Computed values

crystal	symmetry	system	experiment	theory	remark	result
Ti3TaGe2Si6	C222	-	-	r2SCAN meta-GGA	-	lattice constant a 8.359 Å; lattice constant b 8.607 Å; lattice constant c 4.843 Å
Sc4Rh2CoPd	R-3m, no. 166	-	-	r2SCAN meta-GGA	-	lattice constant a 4.537 Å; lattice constant c 22.19 Å
Zr2PtGa2	P4/mbm	-	-	GGA-PBEsol	-	lattice constant a 6.487 Å; lattice constant c 4.146 Å
WSi3C4	Fmm2, no. 42	-	-	r2SCAN meta-GGA	doubtful: the cells may be in different spin or electronic states, so their differences needn't come from the stated change	lattice constant a 6.343 Å; lattice constant b 6.345 Å; lattice constant c 8.921 Å
Ti3Ru2Au	P4/mmm, no. 123	-	-	r2SCAN meta-GGA	-	lattice constant a 3.058 Å; lattice constant c 9.853 Å
MgZn2Se2Te	P3m1, no. 156	-	-	r2SCAN meta-GGA	-	lattice constant a 4.177 Å; lattice constant c 20.59 Å
HgSbP	P3m1, no. 156	-	-	GGA-PBEsol	-	lattice constant a 3.832 Å; lattice constant c 5.441 Å
La3Ir8In	R3m	Ga substituting for In, 1 in 4	-	r2SCAN meta-GGA	-	lattice constant a 5.436 Å; lattice constant c 26.26 Å; mean distance from the doped site to its 16 nearest neighbours 3.240 Å; change in volume per atom 0.112 %
CsAu3Se2	C2/m	-	-	r2SCAN meta-GGA	-	lattice constant a 11.07 Å; lattice constant b 6.384 Å; lattice constant c 5.351 Å; density 7.746 g/cm³; mean distance to the nearest neighbour 2.680 Å; mean distance from Cs to its 18 nearest neighbours 4.057 Å
Pd3Al	P4/mbm, no. 127	zinc replacing palladium (site 1 of 3), substituted fraction x = 1/24	-	GGA-PBEsol	-	lattice constant a 5.433 Å; lattice constant c 7.727 Å; mean distance from the doped site to its 12 nearest neighbours 2.729 Å; change in volume per atom -0.167 %
Y2PTe	R3m, no. 160	-	-	r2SCAN meta-GGA	-	lattice constant a 4.081 Å; lattice constant c 21.70 Å
Ni5Al	Pmmn, no. 59	-	-	r2SCAN meta-GGA	-	lattice constant a 3.527 Å; lattice constant b 7.434 Å; lattice constant c 4.947 Å; density 8.205 g/cm³; mean distance to the nearest neighbour 2.453 Å; shortest distance between two atoms 2.443 Å
Rb2SiH5F	I4mm, no. 107	-	-	r2SCAN meta-GGA	-	lattice constant a 5.750 Å; lattice constant c 8.276 Å
Sn3Si5	Pm	Bi substituting for Sn (site 1 of 3), 1 in 12	-	GGA-PBEsol	-	lattice constant a 5.858 Å; lattice constant b 4.160 Å; lattice constant c 8.232 Å; mean distance from the doped site to its 4 nearest neighbours 2.744 Å; change in volume per atom 0.599 %
ZnInAsSe	R3m, no. 160	-	-	HSE06 hybrid DFT	-	lattice constant a 4.202 Å; lattice constant c 20.43 Å; density 5.328 g/cm³; mean distance to the nearest neighbour 2.509 Å; mean distance from Zn to its 4 nearest neighbours 2.530 Å
P	Amm2, no. 38	-	-	r2SCAN+D3(BJ)	-	lattice constant a 3.247 Å; lattice constant b 9.945 Å; lattice constant c 7.868 Å
InAlP2	Pm, no. 6	selenium replacing phosphorus (site 1 of 6), substituted fraction x = 1/12	-	r2SCAN meta-GGA	-	lattice constant a 7.077 Å; lattice constant b 4.021 Å; lattice constant c 9.809 Å; mean distance from the doped site to its 4 nearest neighbours 2.660 Å; change in volume per atom 1.337 %
Ge2SbTe4	P-1	Se substituting for Te (5-fold site), 1 in 20	-	GGA-PBEsol	-	lattice constant a 4.030 Å; lattice constant b 7.052 Å; lattice constant c 8.195 Å; mean distance from the doped site to its 5 nearest neighbours 2.903 Å; change in volume per atom -0.970 %
Mg3Pt3Al2	P63/mcm, no. 193	-	-	r2SCAN meta-GGA	-	lattice constant a 7.610 Å; lattice constant c 5.248 Å
Rb2ZrCl4Br2	I4/m, no. 87	tantalum replacing zirconium, substituted fraction x = 1/4	-	r2SCAN meta-GGA	-	lattice constant a 7.267 Å; lattice constant c 10.66 Å; mean distance from the doped site to its 6 nearest neighbours 2.468 Å; change in volume per atom -0.786 %
tetragonal zircon BiVO4	-	silver replacing vanadium, substituted fraction x = 1/6	-	GGA-PBEsol	-	lattice constant a 7.235 Å; lattice constant c 6.533 Å; mean distance from the doped site to its 4 nearest neighbours 1.977 Å; change in volume per atom 0.084 %
SrCu2O3	Cmmm, no. 65	-	a = 3.93 Å (290 K, powder X-ray diffraction, on the paper's own axes)	r2SCAN meta-GGA	-	lattice constant a 3.927 Å; lattice constant b 11.48 Å; lattice constant c 3.512 Å
ZrSn2Se6	R-3, no. 148	-	-	HSE06+D3	-	lattice constant a 6.612 Å; lattice constant c 19.22 Å; density 5.494 g/cm³; mean distance to the nearest neighbour 2.699 Å; mean spacing of the layers 6.407 Å
Ba7Ca	Fm-3m, no. 225	-	-	r2SCAN meta-GGA	-	lattice constant a 12.67 Å